Computed values

TaRuCoPt in Pmmm; MACE-MPA-0 (machine-learned potential); volume 14.3 Å³/atom
AlTiW2Ta4 in #123, superlattice, 2/2 stacking; r2SCAN+SOC; volume 17.0 Å³/atom
Ti2CuAl3 in P-6m2; OFR2; volume 15.0 Å³/atom
Ir4NiCoSi4 in #164, superlattice, 1/1 stacking; r2SCAN; volume 13.3 Å³/atom
AuAgLa2O4 in #2, superlattice, 1/1 stacking; HSE06; volume 18.3 Å³/atom
Ni3Rh in #139; PET-OMat-S (machine-learned potential); volume 11.7 Å³/atom
PbCsP in #160; LAK; volume 37.9 Å³/atom
LuYH2ClI3 in #156, superlattice, 1/1 stacking; HSE06+D3; volume 24.9 Å³/atom
NbVRu4Zn2 in P4/mmm, 1 + 1 superlattice; PBEsol; volume 13.7 Å³/atom
GaReSi in #129; HSE06; volume 13.5 Å³/atom
SnGeO4 in #65; r2SCAN; volume 10.7 Å³/atom
SnHf6GeN2 in #38, superlattice, 1/1 stacking; r2SCAN; volume 16.7 Å³/atom
BiSbNb2O8 in #8, superlattice, 2/2 stacking; r2SCAN; volume 13.9 Å³/atom
HfZrNb4N2 in P21/m, 2 + 2 superlattice; PBEsol; volume 14.9 Å³/atom
rutile VO2 in P42/mnm; r2SCAN; volume 9.7 Å³/atom [expt.: volume 9.77 Å³/atom (diffraction)]
GaAlPt6 in #166, superlattice, 2/2 stacking; PBEsol; volume 14.6 Å³/atom
AgCuY2Sr2SeSTe4 in #8, superlattice, 2/2 stacking; MACE-MPA-0 (machine-learned potential); volume 28.1 Å³/atom
PbSnW6 in #200, superlattice, 1/1 stacking; PBEsol; volume 16.7 Å³/atom
FeRhZr4 in #97; PET-OMat-S (machine-learned potential); volume 19.4 Å³/atom
WZrSe4 in #160, superlattice, 2/2 stacking; r2SCAN+rVV10; volume 22.8 Å³/atom
CuPt-ordered GaAlAs2; GFN1-xTB (tight binding); volume 22.8 Å³/atom
LN-type TiZnO3; r2SCAN; volume 10.3 Å³/atom
CuLiBa2As2 in #38, superlattice, 2/2 stacking; PBEsol; volume 29.6 Å³/atom
In2ZnGeAs2P2 in #113, superlattice, 2/2 stacking; PBEsol; volume 23.8 Å³/atom
SnZn2GeAs4 in #7, superlattice, 2/2 stacking; PET-OMAD-S (machine-learned potential) (remark: doubtful: a label or description may not fit the structure that was computed); volume 23.8 Å³/atom
SnGaLa6Mg4 in #65, superlattice, 1/1 stacking; PBEsol; volume 28.9 Å³/atom
ZnHgAs2P2 in P2221, 2 + 2 superlattice; r2SCAN; volume 22.1 Å³/atom
SnSc4GeS2 in #10, superlattice, 1/1 stacking; PET-MAD-S 1.6 (machine-learned potential) (remark: doubtful: it relaxed to a cell whose proportions differ from the given one's by over 8%); volume 20.3 Å³/atom
LiNaB2C2 in #187, superlattice, 4/4 stacking; SevenNet-l3i5 (machine-learned potential); volume 8.6 Å³/atom
Mo2AlN in P-6m2; PBEsol; volume 12.6 Å³/atom
Ru2Pt5Pd5 in #51, superlattice, 2/2 stacking; PBEsol; volume 14.5 Å³/atom
GaAu3La4 in #25; HSE06; volume 28.0 Å³/atom